Calculated properties

orthorhombic SrPbCuO₃ [Imm2], (100) facet, film thickness 7.0 Å; PBEsol; mean density of states in a window of roughly ±0.2 eV centred on E_F 0.136 states/eV per atom
monoclinic BaMoP₂O₈ [C2/m]; PBEsol; average bond length from P to its 4 closest atoms 1.546 Å
tetragonal NiCuAl₂ [P4/mmm], Pt_Cu defect, 1 out of 8; PBE; length of lattice vector a 2.932 Å; cell length c 5.953 Å; average distance from the impurity site to the 14 nearest atoms 2.768 Å; relative change in volume per atom 0.880 %
diamond cubic Si, (001) facet, 10.9 Å slab, dangling bonds saturated with H; r2SCAN; conduction band minimum below the vacuum level 3.78 eV
ZnTe [F-43m], B substituting for Zn, 1 in 16; PBE; length of lattice vector a 6.133 Å; average distance from the impurity site to the 4 nearest atoms 2.362 Å; relative change in volume per atom -1.429 %
ferroelectric LiTaO₃, (112̄0) facet, film thickness 10.4 Å; PBE; conduction band minimum below the vacuum level 3.19 eV
CdZnSSe [P3m1], (11-20) surface, 8.1 Å film; PBE0@PBE; theoretical E_g 3.67 eV [experiment: Cd0.5Zn0.5S0.5Se0.5 (wurtzite, P63mc): band gap = 2.43 eV (film, 300 K, optical transmission)]
rhombohedral BiSbTe₃ [R3m], ultrathin sheet, N = 3 layers; PBEsol+D3(BJ); theoretical E_g 0.36 eV
Pb5SSe4 [I4/mmm]; PBEsol; length of lattice vector a 4.286 Å; cell length c 30.29 Å; ρ 8.263 g cm⁻³; average nearest-neighbour interatomic distance 3.003 Å; shortest nearest-neighbor distance 2.953 Å
Hf3TiC2N2 [P4mm], Se substituting for N (next to 2 Hf and 4 Ti), 1 in 8; r2SCAN; mean density of states in a window of roughly ±0.4 eV centred on E_F 0.194 states/eV per atom
orthorhombic ordered In₀.₇₅Al₀.₁₂₅Ga₀.₁₂₅P₀.₂₅Sb₀.₇₅ [Imm2]; r2SCAN; excess enthalpy over a mechanical mixture of Amm2 In₃GaPSb₃ and Amm2 In₃AlPSb₃ 0.261 meV per atom
epsilon-InSe, ultrathin sheet, N = 3 layers; LDA; ionisation energy 5.69 eV
cubic ordered AgBr₀.₂₅Cl₀.₇₅ [Pm3̄m]; PET-OMAD-S (machine-learned potential); isotropic shear modulus μ (Hill approximation) 8.74 GPa; VRH Young's modulus 24.91 GPa; excess enthalpy over a mechanical mixture of Fm3̄m AgBr and Fm3̄m AgCl 4.519 meV per atom; polycrystalline Poisson's ratio ν (Hill average) 0.425; isotropic aggregate V_P 3.298 km/s; transverse wave speed c_T in a polycrystalline solid 1.194 km/s
body-centered cubic Nb, (110) facet, film thickness 9.2 Å; PBE (remark: doubtful: it includes the strain energy of another functional's geometry); surface energy σ 2.13 J m-2 [experiment: Nb (Im-3m): mean surface energy = 2.1 J/m² (high temperature, near melting point)]
TiSiC2 [P3m1], (11-20) surface, 6.4 Å film; PBE; average nearest-neighbour interatomic distance 1.890 Å; film thickness measured between the outermost atomic centers 5.061 Å; shortest nearest-neighbor distance 1.794 Å
tetragonal Zr₂TaC₂N [I4/mmm], Ti_Zr defect, 1 out of 10; TPSS (remark: doubtful: it includes the strain energy of another functional's geometry); substitutional energy 0.21 eV
trigonal SnSSe [P3m1], P_S defect (site 3 of 3), 1 out of 12; PBE+D3(BJ); theoretical largest eigenvalue gap in the neighborhood of the Fermi level 0.228 eV; theoretical HOMO-LUMO energy gap ΔE_HL 0.000 eV [experiment: SnSSe (alloy, P-3m1): band gap = 1.59 eV (nanostructure, diffuse reflectance)]
SnSe₂, Bi_Sn defect in a sheet, 8.33% Bi substitution; HSE03; theoretical largest eigenvalue gap in the neighborhood of the Fermi level 0.775 eV; theoretical HOMO-LUMO energy gap ΔE_HL 0.082 eV; total spin moment m_s of the cell 1 Bohr magnetons; highest spin moment of any atom 0.078 Bohr magnetons
zinc-blende GaP [F-43m], (110) surface, 17.3 Å film; HSE06@PBE; conduction band minimum below the vacuum level 4.03 eV [experiment: electron affinity = 3.45 eV (single crystal, (110) face, cleaved surface, approximate preliminary value, photoemission)]
orthorhombic LiCH₃S₃ [Pna2₁]; HSE03; theoretical largest eigenvalue gap in the neighborhood of the Fermi level 3.300 eV; theoretical HOMO-LUMO energy gap ΔE_HL 3.300 eV
zinc blende AlP, (110) facet, film thickness 17.4 Å; PBE0@PBE; theoretical lowest direct band-gap energy E_dir 2.938 eV [experiment: bulk AlP (F-43m): smallest direct gap = 3.6 eV (298 K)]
orthorhombic SnGeSi₄O₁₂ [C222]; WC; m_e* 1.96 mₑ
orthorhombic ZnGeN2 [Pna21], (100) surface, 11.0 Å film; HSE06@PBE; conduction band minimum below the vacuum level 4.31 eV
beta-Si₃N₄, Ga_Si defect, 1 out of 12; r2SCAN+rVV10 (remark: doubtful: the moment doesn't fit the electron count, so bands are partly filled on this k-mesh); total spin moment m_s of the cell 0.770 Bohr magnetons; highest spin moment of any atom 0.169 Bohr magnetons